Computed values

In experiments on HfGa3 (I4/mmm), the volume is 17.01 Å³/atom (diffraction). DFT-HSE06 gives HfGa3 [Fmmm] a volume of 17.0 Å^3/atom.
MVS predicts that F6PbTi [Fm-3m, No. 225] (remark: doubtful) has an electron effective mass m* of 5.92 mₑ.
DFT-r2SCAN gives Al4Ir5Mo [P4/mmm, No. 123] a formation energy of -0.88 eV per atom.
PET-OMAD-S (machine-learned potential) predicts that STe2Zn3 [Cmc2_1, No. 36] (remark: without LO-TO splitting) has a highest Γ-point phonon frequency of 298 1/cm.
DFT-PBEsol predicts that BiCa2I [R-3m, No. 166] (remark: doubtful) has a ⟨ε_∞⟩ of 7.899 and a mean long-wavelength refractive index of 2.811.
evGW0@r2SCAN predicts that Ni2O6SbSc [R3, No. 146] (-1% (11-20) biaxial strain) (remark: not the ground state; doubtful: the step to a band edge, which was taken from another method's bands, may not hold here) has a computed energy gap of 4.36 eV.
DFT-HSE06 predicts that HNaS [P2_1/m, No. 11] has a computed energy gap of 4.38 eV.
DFT-HSE06 gives hexagonal BMg3N3 (-0.8% (10-10) biaxial strain) a computed energy gap of 2.50 eV.